First-principles data

alumotantite (AlTaO4), under biaxial strain of -1.6% in the (010) plane by GGA-PBEsol → lowest optical phonon at the zone centre (negative if imaginary) 92.11 cm⁻¹
Sr3Ru2SnO9 (space group Cmmm) by GGA-PBEsol → density of states within about 0.4 eV of the Fermi level 0.356 states/eV per atom, spin polarisation near the Fermi level -12.01 %, largest spin moment on one atom 1.326 μB
CsRbSnI6 (space group F-43m) by PBE+D3(BJ) → formation energy -1.22 eV/atom
Ru3Ir2Co (space group P-3m1) by GGA-PBE → magnetic moment 0.21 μB/atom
Cd2SeS (space group Pmn21), +1.5% biaxial strain in the (001) plane by Stillinger-Weber (force field) → energy relative to the unstrained cell 3.770 meV/atom, mean in-plane stress, positive in tension 1.509 GPa
ordered CoGe0.5Si0.5 (space group P21), under biaxial strain of -0.8% in the (100) plane by GGA-PBEsol → energy relative to the unstrained cell 1.698 meV/atom, mean in-plane stress, positive in tension -2.955 GPa
ordered MoS0.5SeTe0.5 (space group P3m1), [11-20], [0001] shear strain component = +4.5% by MACE-MPA-0+D3(BJ) (machine-learned potential) → lowest optical phonon at the zone centre (negative if imaginary) 16.44 cm⁻¹
ordered Si0.5Sn0.5 (space group R3m) by GGA-PBE → hole mass (harmonic mean over directions) 0.055 m_e
ordered Sn0.25Ge0.75Se (space group R3m) by SevenNet-l3i5 (machine-learned potential) → volume 25.6 Å³/atom
Zr10SiAsSb6 (space group P-31m), [0001] axis strained uniaxially by +2% by WC → calculated band gap 0.00 eV
NbTi3Si4 (space group Pmmm) by PET-OMAD-S (machine-learned potential) → volume 14.5 Å³/atom
Y2AuAgSb4 (space group P-4m2) by r²SCAN → formation energy -0.73 eV/atom
NbWMo2Se8 (space group Imm2), under biaxial strain of -1.5% in the (010) plane by PBE+D3(BJ) → lattice constant a 3.268 Å, lattice constant b 25.38 Å, lattice constant c 5.659 Å, density 7.785 g/cm³, mean distance to the nearest neighbour 2.530 Å, shortest distance from Se to its first shell of neighbours 2.525 Å
EuSe (space group Fm-3m) by r²SCAN → magnetic moment 3.50 μB/atom [measured: saturation moment per atom 3.35 μB (NaCl type, 0 K, ferromagnetic state in applied field)]
WC-type NbN, under biaxial strain of +2.25% in the (0001) plane by SevenNet-0 (machine-learned potential) → energy relative to the unstrained cell 19.26 meV/atom, mean in-plane stress, positive in tension 11.97 GPa
MgCd3S4 (space group Pm) by r²SCAN → hole mass (harmonic mean over directions) 0.510 m_e
Pb3Tl2O5F2 (space group I4/mmm), lattice fixed to that of Pb3In2O5F2 by GGA-PBEsol → mean distance to the nearest neighbour 2.278 Å, mean distance from the Tl site to its 6 nearest neighbours 2.157 Å
YFe3 (space group R-3m), +0.75% uniaxial strain along [0001] by GGA-PBEsol → density of states within about 0.4 eV of the Fermi level 1.039 states/eV per atom, spin polarisation near the Fermi level -11.34 %, largest spin moment on one atom 1.967 μB, energy relative to the unstrained cell 0.568 meV/atom, uniaxial stress, positive in tension 1.442 GPa [measured: unstrained YFe3 (R-3m): ordered moment 1.77 μB (polycrystal, for Fe, 2 K, mean over Fe sites)]
CaSnHf2O6 (space group P4/mmm), on the lattice of PbSnHf2O6 by GGA-PBEsol → mean distance to the nearest neighbour 2.211 Å, mean distance from the Ca site to its 12 nearest neighbours 2.865 Å
LiSc (space group Pm-3m) by GGA-PBEsol → density of states within about 0.2 eV of the Fermi level 1.447 states/eV per atom, mean Fermi velocity 2.435 10⁵ m/s, shear modulus (Hill average) 20.50 GPa, Young's modulus (Hill average) 52.12 GPa, elastic constant C11 52.79 GPa, elastic constant C12 30.51 GPa
ScBiAl2O6 (space group R3) by GGA-PBE → formation energy -2.59 eV/atom
Li5AsO (space group F-43m) by PBE+D3 → electron effective mass 0.09 m_e
ordered Cd0.5Zn0.5S0.5Se0.5 (space group Cm) by SCAN → electron effective mass 0.13 m_e
R8 Si, under 5 GPa pressure by SCC-DFTB (tight binding) → volume 17.4 Å³/atom [measured: Si (Fd-3m) at ambient pressure: volume 20.02 Å³/atom (298 K, diffraction)]
ordered ReS1.5Se0.5 (space group P3m1) by DFT-LDA → elastic constant C33 78.37 GPa, elastic constant C44 29.13 GPa, Poisson's ratio (Hill average) 0.229
RuBiFe2O6 (space group R3) by rSCAN → density of states within about 0.2 eV of the Fermi level 0.214 states/eV per atom, spin polarisation near the Fermi level -80.83 %, largest spin moment on one atom 3.890 μB
MgSn3O4 (space group P4mm) by HSE → calculated smallest direct gap 2.467 eV
Ti4Pt3NiGe4 (space group R3m), under biaxial strain of +1.5% in the (0001) plane by r²SCAN → volume 17.2 Å³/atom
In2AlBN4 (space group Pm) by r²SCAN → electron effective mass 0.22 m_e
HfSi3C4 (space group P3m1) by r²SCAN (remark: doubtful) → electron effective mass 0.83 m_e
TaAg (space group P4/nmm) by PET-OMAD-S (machine-learned potential) (remark: without LO-TO splitting) → highest zone-center phonon 166 cm-1
FeSeS (space group Pmn21), ε_biax = +2.4% in the (100) plane, all other strains zero by TPSS → calculated band gap 0.61 eV